DFT results

compound & space group & system & expt. & method & remark & result \\
\hline
Sr2MnGa3As4 & P2/m & - & - & PBE & - & magnetization M 0.40 μB per atom \\
InGa5N6 & Cm & - & - & r2SCAN & - & average volume per atom 12.1 Å^3/atom \\
yttrium indium nitride (Y$_3$In$_5$N$_8$) & Cmm2, no. 35 & - & - & PET-MAD-S 1.6+D3(BJ) (machine-learned potential) & - & average volume per atom 13.2 Å^3/atom \\
SnSi4Ge5 & R3m & -3% biaxial strain in the (0001) plane, other dimensions held & - & PBE & - & average nearest-neighbor distance 2.407 Å; shortest Sn–neighbor distance in the first coordination shell 2.535 Å; maximum distance from Sn to its first-shell neighbors 2.636 Å \\
ordered Ta$_{0.5}$Nb$_{0.5}$Se$_4$ & P422, no. 89 & - & - & PBE & - & average DOS within approximately ±0.2 eV of the Fermi level 0.259 states/eV per atom \\
orthorhombic ordered RuCl1.5Br1.5 & Amm2 & +2.4% (001) biaxial strain & - & r2SCAN+rVV10 & - & average DOS within approximately ±0.2 eV of the Fermi level 0.778 states/eV per atom \\
vanadium tin selenide (VSnSe$_4$) & P2/m, no. 10 & +3.6% uniaxial strain along [001] & - & LDA & - & average DOS within approximately ±0.2 eV of the Fermi level 0.584 states/eV per atom; spin polarisation of the electronic states near the Fermi level 1.36 %; maximum atom-resolved spin moment 0.229 μB \\
Ga-Sn compound GaSn$_2$ & Fm-3m, no. 225 & on the lattice of AgSn2 & - & LDA & doubtful & average DOS within approximately ±0.2 eV of the Fermi level 0.640 states/eV per atom; avg. Fermi velocity v$_F$ 10.11 10⁵ m/s \\
strontium aluminum hafnium oxide (SrAl$_2$HfO$_6$) & R32, no. 155 & at 1.5 GPa & - & PBEsol & - & relative volume variation -0.791 % \\
Al$_2$In$_2$S$_5$O & C2, no. 5 & +1% uniaxial strain along [100] & - & PET-OMAD-S+D3(BJ) (machine-learned potential) & - & E(ε) − E(0) 0.502 meV/atom; uniaxial normal stress (compression negative) 0.934 GPa \\
W3ZrSe8 & Pmm2 & +1% uniaxial strain along [001] & - & PBEsol & - & calculated bandgap energy 0.00 eV \\
cadmium zinc selenide (CdZn$_2$Se$_3$) & P6$_3$mc, no. 186 & on the lattice of CdZn2S3 & - & PBEsol & - & calculated E$_g$ (direct) 1.175 eV \\
RuCu3 & P-6m2 & - & - & PBE & - & calculated bandgap energy 0.00 eV \\
ordered BiSbSe$_{0.5}$Te$_{2.5}$ & Cm, no. 8 & - & - & PET-OMAD-S (machine-learned potential) & - & formation energy from the elements -0.19 eV per atom \\
RbBi & P4/mmm & - & - & r2SCAN & - & average DOS within approximately ±0.2 eV of the Fermi level 0.356 states/eV per atom; avg. Fermi velocity v$_F$ 10.69 10⁵ m/s \\
K2CaC2O6 & R-3m & -0.5% biaxial strain in the (0001) plane & - & HSE06@PBE & - & calculated bandgap energy 6.16 eV \\
ordered Hf$_{0.5}$Zr$_{0.25}$Ti$_{0.25}$O$_2$ & P-42m, no. 111 & -2.4% biaxial strain in the (001) plane & - & HSEsol & - & calculated bandgap energy 5.03 eV \\
Cd$_6$SSe$_4$Te & P3m1, no. 156 & - & - & PBE & - & calculated bandgap energy 0.00 eV \\
ZnGeP$_2$ & I-42d, no. 122 & on the lattice of CdGeP2 & - & PBEsol & - & electron effective mass 0.06 mₑ \\
Pd-Au compound PdAu$_3$ & C2/m, no. 12 & +1.6% biaxial strain in the (100) plane & - & PBE & - & average DOS within approximately ±0.2 eV of the Fermi level 0.344 states/eV per atom; half-trace of the in-plane stress tensor (compression negative) 2.362 GPa \\
indium scandium oxide (InScO$_3$) & R3c, no. 161 & - & - & MACE-MPA-0 (machine-learned potential) & - & average volume per atom 12.6 Å^3/atom \\
ordered WSe$_{1.5}$Te$_{0.5}$ & P-3m1, no. 164 & - & - & PBE+D3(BJ) & - & elastic stiffness c13 13.64 GPa; elastic stiffness c33 69.03 GPa; elastic stiffness c44 24.34 GPa; isotropic Poisson ratio (VRH) 0.187 \\
2H-GaCuO$_2$ & P6$_3$/mmc, no. 194 & +1.6% biaxial strain in the (0001) plane, other dimensions held & - & MACE-MPA-0+D3(BJ) (machine-learned potential) & - & lowest zone-centre optic mode frequency (negative when imaginary) 45.13 1/cm \\
cubic double perovskite NbYBa$_2$O$_6$ & - & - & highest zone-centre phonon 806 cm⁻¹ (powder, Raman) & SevenNet-l3i5 (machine-learned potential) & without LO-TO splitting & ω$_{max}$(Γ) 770 1/cm \\
magnesium oxide (MgO) & P6$_3$mc, no. 186 & - & MgO (Fm-3m): volume 9.34 Å³/atom (296 K, diffraction) & r2SCAN & - & average volume per atom 11.8 Å^3/atom \\
CoNiCu & I4mm & +1% uniaxial strain along [110], other dimensions held & - & PBEsol & - & average nearest-neighbor distance 2.431 Å; shortest Cu–neighbor distance in the first coordination shell 2.477 Å; maximum distance from Cu to its first-shell neighbors 2.531 Å \\
tin zinc oxide (SnZn$_3$O$_4$) & P3m1, no. 156 & - & - & PBEsol & - & mass per unit volume 5.995 g/cm^3; average nearest-neighbor distance 2.026 Å; cell length a 3.257 Å; lattice constant c 22.85 Å; average distance from the Sn site to its 4 nearest neighbors 2.296 Å \\
Ca2SnO4 & Pbam & -1.5% uniaxial strain along [001] & unstrained Ca2SnO4 (Pbam): band gap 5.05 eV & PBE & - & calculated E$_g$ (direct) 2.860 eV \\
ordered Sn$_3$PbS$_{0.5}$Se$_{2.5}$Te & Pm, no. 6 & - & - & PBE & doubtful: it includes the strain energy of another functional's geometry & formation energy from the elements -0.40 eV per atom \\
ordered Zr$_{0.5}$Ti$_{0.5}$O$_2$ & Pnc2, no. 30 & - & - & LDA & doubtful & hole effective mass (harmonic mean over directions) 2.918 mₑ \\
MnMgSeTe & Pm, no. 6 & - & - & LDA & - & maximum atom-resolved spin moment 4.000 μB \\
LiMoC2 & R-3m & - & - & PBEsol & - & formation energy from the elements 0.58 eV per atom \\